Simulation summary

r²SCAN+SOC gives neutral antisite silicon on the germanium sublattice in Si4C3Ge [#115] (32-atom supercell, referenced to the pure elements) (remark: doubtful: it includes the strain energy of another functional's geometry) a defect formation energy of -0.3 eV.

WC predicts that the (110) surface of TiFe [Pm-3m] (4.1 Å film) (remark: doubtful: it includes the strain energy of another functional's geometry) has a surface energy per unit area of 2.7 J m-2.

DFT (LDA) gives a neutral tellurium self-interstitial in ScTaGe2Te2 [#99] (24-atom host supercell) a density of states within about 0.4 eV of the Fermi energy of 0.405 states/eV per atom.

DFT-PBE predicts that a (100)-oriented ordered PtGe0.5Si0.5 surface [#31] (film thickness 3.6 Å) (remark: doubtful) has a work function φ of 4.9 eV.

WC predicts that a (100)-oriented Co2ZrSi2 surface [#139] (film thickness 5.6 Å) has a work function φ of 4.3 eV.

DFT-r2SCAN gives a (010)-oriented CoNiSi2 surface [#31] (film thickness 15.5 Å) a density of states within about 0.2 eV of the Fermi energy of 0.504 states/eV per atom.

DFT-PBE predicts that the (110) surface of Ga2Al2PN3 [Fmm2] (11.9 Å film) has a surface energy per unit area of 1.7 J m-2.

DFT-PBEsol predicts that an arsenic-on-silicon substitution (site 8 of 8) in GeSi2 [#8] (substituted fraction x = 1/16) has a ΔE_sub of 0.4 eV.

RPBE+D3 predicts that a (001) surface slab of silicon(IV) oxide (approx. thickness 9 Å, Se instead of the outermost O) has an ionization energy of 6.4 eV.

DFT (LDA) gives HfSnS3Se [Cm] (remark: doubtful) a density of states within about 0.2 eV of the Fermi energy of 0.150 states/eV per atom.

DFT-PBEsol gives Mg substituting for Ga in InGaAl2N4 [P3m1] (1 in 4) a cell length a of 3.226 angstrom, a c-axis lattice parameter of 10.62 angstrom, a mean dopant–neighbour distance over the 4 closest atoms of 2.049 angstrom and a relative change in mean atomic volume of 0.675 %.

DFT-PBE predicts that a (11-20)-oriented MgS2 surface [#166] (film thickness 15.9 Å) has an ionization energy of 5.2 eV.

AM05 predicts that vanadium(IV) oxide(R) has a cell volume per atom of 10 Å³ per atom. As measured, VO2 (P42/mnm) has a volume of 9.77 Å³/atom (diffraction).

PET-MAD-S 1.6 (machine-learned potential) predicts that a neutral missing thorium atom in thorium diantimonide [#67] (biaxially strained by +1.5% in the (110) plane, supercell of 24 atoms, antimony-rich) has a defect formation energy of 2.3 eV.

PET-OMat-S (machine-learned potential) predicts that a (0001)-oriented β-tritin tetranitride surface [#176] (film thickness 5.2 Å) has a surface energy per unit area of 1.5 J m-2.

DFT-r2SCAN gives a (001)-oriented YSc2N3 surface [#71] (film thickness 9.8 Å) an ionization energy of 3.7 eV.

DFT-PBE predicts that a (111) film of Mg2Sn (about 12 Å thick) has a cell length a of 4.810 angstrom, a ⟨dNN⟩ of 2.890 angstrom and a geometric thickness (center to center of the outermost atoms) of 9.264 angstrom.

MACE-MPA-0+D3(BJ) (machine-learned potential) gives Li2ReCl6 [#148] a bulk modulus B0 of 16 GPa.

DFT-PBEsol gives a (11-20)-oriented HfTa2O6 surface [#164] (film thickness 3.6 Å) a surface energy per unit area of 0.7 J m-2.

DFT (LDA) predicts that BiVSe4 [#10] (remark: doubtful: it includes the strain energy of another functional's geometry) has a formation energy per atom of -0.4 eV per atom.

MEAM (force field) predicts that a (001)-oriented CoCu2 surface [#139] (film thickness 22.5 Å) has a surface energy per unit area of 1.4 J m-2.

DFT-PBEsol gives a neutral missing sodium atom (site 2 of 6) in Na6SnWO8 [#3] (32-atom host supercell) an average outward displacement of the defect's nearest neighbors of 0.107 angstrom and a maximum atomic displacement in the host lattice of 0.155 angstrom.

DFT-PBEsol gives the (0001) surface of omega-Zr [P6/mmm] (11.4 Å film) a density of states within about 0.2 eV of the Fermi energy of 1.263 states/eV per atom.

DFT-PBEsol gives the (100) surface of NaMnSb [P4/nmm] (10.8 Å film) (remark: not the ground state) a net magnetic moment μ of 1.2 μ_B/atom.